First-principles data

LaPdSn2 [Cmcm, orthorhombic] | HSE | average volume per atom: 25.1 A^3/atom
NiSe2 [R-3m] | LDA | average volume per atom: 18.8 A^3/atom; vs observed: NiSe2 (Pa-3): volume = 17.67 Å³/atom (diffraction)
BaCuNiF6 [C2, monoclinic] | MACE-MPA-0 (machine-learned potential) | average volume per atom: 16.2 A^3/atom
CdAg3 [P6_3/mmc, hexagonal] | r²SCAN | average volume per atom: 18.0 A^3/atom
In2AlTeSe2 [Cm], -1% biaxial strain in the (001) plane | rev-vdW-DF2 | average volume per atom: 29.9 A^3/atom
C32H22Br2O2 [P-1, triclinic] | rVV10 | average volume per atom: 10.1 A^3/atom; vs observed: volume = 10.48 Å³/atom (153 K, diffraction)
rock-salt zinc oxide [Fm-3m, cubic], -1.5% strain applied along the [111] axis | GGA-PBEsol | average volume per atom: 9.6 A^3/atom; vs observed: unstrained ZnO (P63mc): volume = 11.90 Å³/atom (298 K, diffraction)
LaScAl2O6 [P-3m1, trigonal] | MACE-MPA-0 (machine-learned potential) | average volume per atom: 12.0 A^3/atom
beta-quartz silica | BKS (force field) | average volume per atom: 13.8 A^3/atom; vs observed: volume = 13.23 Å³/atom (diffraction)
Ti3Sn [Cmcm], -3% biaxial strain in the (001) plane | vdW-DF-cx | average volume per atom: 16.9 A^3/atom
stannite Cu2HgGeS4 [I-42m, tetragonal], biaxially strained by -3% in the (110) plane | MACE-MPA-0+D3(BJ) (machine-learned potential) | average volume per atom: 19.1 A^3/atom; vs observed: unstrained Cu2HgGeS4 (I-42m): volume = 19.84 Å³/atom (diffraction)
FePd3 [Pmmn, orthorhombic], parallel (FM) spin order | r²SCAN | average volume per atom: 14.4 A^3/atom